Ga3P2As [P3m1], -2.25% biaxial strain in the (0001) plane
functional: PBEsol
lattice constant a: 3.808 Å
c lattice constant: 9.646 Å
mass per unit volume: 4.743 g/cm3
mean nearest-neighbour distance: 2.347 Å
d<sub>min</sub>(As–first shell): 2.381 Å
first-shell As bond distance (max.): 2.439 Å

Y<sub>2</sub>TiInN [P4/mmm, No. 123], in the Y<sub>2</sub>HfInN lattice
functional: PBEsol+DMFT
computed bandgap: 0.00 eV

Na2LaBiSe2S2 [P2/m]
functional: SOGGA
remark: doubtful: it includes the strain energy of another functional's geometry
formation energy per atom: -1.20 eV/atom

CrCo<sub>4</sub> [I4/m, No. 87]
functional: PBEsol
remark: doubtful
magnetization M: 0.69 μB/atom

CsYTe2 [P63/mmc]
functional: PBEsol
directionally averaged hole effective mass (harmonic mean): 0.405 m0
modulus of rigidity (Hill average): 16.94 GPa
E<sub>VRH</sub>: 42.60 GPa
second-order elastic constant C<sub>11</sub>: 47.46 GPa
second-order elastic constant C<sub>12</sub>: 18.47 GPa

La<sub>2</sub>Co<sub>2</sub>NiPtAs<sub>4</sub> [C222, No. 21]
functional: TM
remark: doubtful: it includes the strain energy of another functional's geometry
formation energy per atom: -0.83 eV/atom

NaBaLaCl<sub>6</sub> [P3, No. 143]
functional: r²SCAN+D3(BJ)
remark: doubtful
directionally averaged hole effective mass (harmonic mean): 1.141 m0

AuSbS<sub>2</sub> [P-1, No. 2]
functional: PBEsol
effective mass of electrons: 0.36 m0

BaTiS<sub>3</sub> [P4mm, No. 99]
functional: r²SCAN
atomic volume: 22.6 Å³/atom
expt.: BaTiS3 (P63/mmc): volume 22.92 Å³/atom (diffraction)

P [R-3m, No. 166], under an applied pressure of 6 GPa
functional: HSE06+D3
computed bandgap: 0.86 eV
expt.: P (orthorhombic black phosphorus (A17), Cmce) at ambient pressure: band gap 0.35 eV

Zn<sub>3</sub>SeTe<sub>2</sub> [P6<sub>3</sub>mc, No. 186]
functional: WC
directionally averaged hole effective mass (harmonic mean): 0.208 m0

BeOsGe [I4mm, No. 107]
functional: WC
computed bandgap: 0.36 eV

LaMn<sub>2</sub>Sb<sub>2</sub> [P-3m1, No. 164]
functional: AM05+U
atomic volume: 24.7 Å³/atom

ScIn<sub>3</sub>GaN<sub>5</sub> [R3m, No. 160], under biaxial strain of -2.25% in the (0001) plane, other dimensions fixed
functional: r²SCAN
energy relative to the unstrained structure: 16.89 meV atom⁻¹
average in-plane stress (tensile positive): -8.684 GPa

Mg<sub>3</sub>CdO<sub>4</sub> [C2/m, No. 12]
functional: PBEsol
S-wave velocity of the polycrystalline material: 4.240 km/s
Debye temperature Θ<sub>D</sub> from the average sound velocity: 642.9 K

Sr<sub>2</sub>CuZn [R3m, No. 160]
functional: HSE06
formation energy per atom: -0.13 eV/atom

Al<sub>3</sub>PSb<sub>2</sub> [Imm2, No. 44]
functional: r²SCAN
atomic volume: 26.1 Å³/atom

HfZrSe<sub>2</sub>Te<sub>2</sub> [P-3m1, No. 164], (0001) plane strained biaxially by +0.5%
functional: r²SCAN+D3(BJ)
strain perpendicular to the (0001) plane: -0.243 %

NaInSe<sub>2</sub> [P-3m1, No. 164], (0001) plane strained biaxially by -1%
functional: PBEsol
remark: doubtful
static dielectric constant κ: 15.9

NiSn [Pmmn]
functional: SCAN+rVV10
density of states N(E) averaged over approximately E<sub>F</sub> ± 0.2 eV: 0.371 states/eV per atom
average Fermi velocity: 5.843 10⁵ m/s

HfMo<sub>2</sub>VC<sub>4</sub> [I4/mmm, No. 139]
functional: PBEsol
remark: without LO-TO splitting
maximum zone-center phonon frequency (no LO-TO splitting): 713 cm⁻¹

Ba2MgInZn2Ga4 [C222], -1.5% biaxial strain in the (001) plane
functional: CHGNet 0.3.0 (machine-learned potential)
energy relative to the unstrained structure: 1.058 meV atom⁻¹
average in-plane stress (tensile positive): -0.433 GPa

Na2TiF6 [P-31m]
functional: r²SCAN+D3(BJ)-ATM
atomic volume: 12.6 Å³/atom
expt.: Na2TiF6 (P-3m1): volume 13.93 Å³/atom (diffraction)

ScTiCu2 [Pmma]
functional: HSE06
remark: doubtful
formation energy per atom: -0.13 eV/atom

K<sub>2</sub>YSbTe<sub>4</sub> [P2/m, No. 10]
functional: HSE06
computed bandgap: 1.72 eV

CuGaTe<sub>2</sub> [R-3m, No. 166]
functional: r²SCAN
mass per unit volume: 7.142 g/cm3
mean nearest-neighbour distance: 2.800 Å
lattice constant a: 4.007 Å
c lattice constant: 19.49 Å
average distance from the Cu site to its 6 nearest neighbors: 2.772 Å
expt.: CuGaTe2 (chalcopyrite, I-42d): density 5.99 g/cm³

V3Mo5 [P4/mmm], at 16 GPa
functional: r²SCAN
atomic volume: 13.8 Å³/atom

Cd4SnTe5 [Imm2]
functional: BEEF-vdW
atomic volume: 39.4 Å³/atom

CsRbNa<sub>2</sub>Ti<sub>2</sub>O<sub>6</sub> [Amm2, No. 38]
functional: r²SCAN+D3(BJ)
average high-frequency dielectric constant: 3.311
directionally averaged long-wavelength refractive index: 1.819

La<sub>3</sub>AsO<sub>6</sub> [R-3, No. 148]
functional: PBEsol
B<sub>0</sub>: 123 GPa

ScZnInO4 [Imma]
functional: PBEsol
remark: without LO-TO splitting
maximum zone-center phonon frequency (no LO-TO splitting): 599 cm⁻¹

Na<sub>2</sub>Hf<sub>2</sub>O<sub>5</sub> [C2/m, No. 12]
functional: r²SCAN
effective mass of electrons: 0.53 m0